Simulation summary

At the WC level, Cs2AgTlCl6 (P4/mmm) (remark: doubtful: it includes the strain energy of another functional's geometry) shows a formation energy of -1.26 eV/atom.
According to RPBE, cubic strontium stannate (Pm-3m, #221) (at 10 GPa) has a calculated band gap of 1.14 eV. Experiment gives SrSnO3 (Pnma) at ambient pressure a band gap of 3.9 eV (powder, 295 K, UV-Vis-NIR reflectance).
According to PBE+SOC, TaSiC2 (P-4m2) has a calculated band gap of 0.00 eV.
According to GGA-PBE, monoclinic TiMoH (Cm, #8) has a density of states within about 0.2 eV of the Fermi level of 0.751 states/eV per atom and a mean Fermi velocity of 3.411 10⁵ m/s.
At the DFT-LDA level, monoclinic VPtTe<sub>4</sub> (P2/m, #10) (remark: doubtful: it includes the strain energy of another functional's geometry) shows a formation energy of -0.26 eV/atom.
According to r²SCAN, ZrMnSi (Pnma) (spins ferromagnetic) has a net magnetic moment of 0.96 μB/atom.
According to r2SCAN+rVV10, tetragonal BaZn<sub>4</sub>Si<sub>3</sub> (P4/mmm, #123) has a lowest optical phonon at the zone centre (negative if imaginary) of 56.32 cm⁻¹.
According to PBE0@PBE, alpha-NaOH (Cmcm) has a calculated band gap of 5.57 eV.